DFT-PBE run on B2 MgAg finished: volume per atom = 19 Å³/atom [observed: volume = 17.64 Å³/atom (diffraction)]
DFT (LDA) run on Ti (titanium) [P6/mmm], +1% [1-100] uniaxial strain finished: volume per atom = 16 Å³/atom [observed: unstrained Ti (P63/mmc): volume = 17.66 Å³/atom (diffraction)]
PET-OMAD-S (machine-learned potential) run on Ti2CuGa [P4/mmm] finished: volume per atom = 14 Å³/atom
rigid-ion Morse (force field) run on akimotoite (magnesium metasilicate) [R-3], 9 GPa finished: volume per atom = 9 Å³/atom [observed: MgSiO3 (R-3) at ambient pressure: volume = 8.75 Å³/atom (diffraction)]
DFT-PBEsol run on RuIr [P4/mmm] finished: volume per atom = 14 Å³/atom
DFT-r2SCAN run on CuAu-ordered GaP0.5As0.5, biaxial ε∥ = -2%, (001) plane finished: volume per atom = 21 Å³/atom
MS2 run on B2 IrAl [Pm-3m], 10 GPa finished: volume per atom = 13 Å³/atom
DFT-PBEsol run on 8H-silicon carbide, P63mc configuration 2 prior to optimization finished: volume per atom = 10 Å³/atom [observed: volume = 10.34 Å³/atom (8-layer polytype, diffraction)]
DFT-r2SCAN run on AlBN2 [P-4m2], biaxial ε∥ = -1%, (110) plane finished: volume per atom = 8 Å³/atom
DFT-r2SCAN run on Cd2ZnGe [F-43m] finished: volume per atom = 20 Å³/atom
WC run on fluorite-type AuGa2 finished: volume per atom = 19 Å³/atom [observed: volume = 18.57 Å³/atom (diffraction)]
PET-OMat-S (machine-learned potential) run on YBi2O4I [P4/mmm] finished: volume per atom = 19 Å³/atom [observed: volume = 18.14 Å³/atom (diffraction)]
DFT-r2SCAN run on RbN3 [R-3m] finished: volume per atom = 23 Å³/atom
Tersoff (force field) run on wurtzite ZnO [P63mc], at 12 GPa finished: volume per atom = 11 Å³/atom [observed: ZnO (P63mc) at ambient pressure: volume = 11.80 Å³/atom (diffraction)]
DFT-PBE run on ordered Na0.25Li0.75I [Pm-3m] finished: volume per atom = 29 Å³/atom
PW91 run on L12 ZrAl3 [Pm-3m] finished: volume per atom = 17 Å³/atom [observed: ZrAl3 (I4/mmm): volume = 17.28 Å³/atom (diffraction)]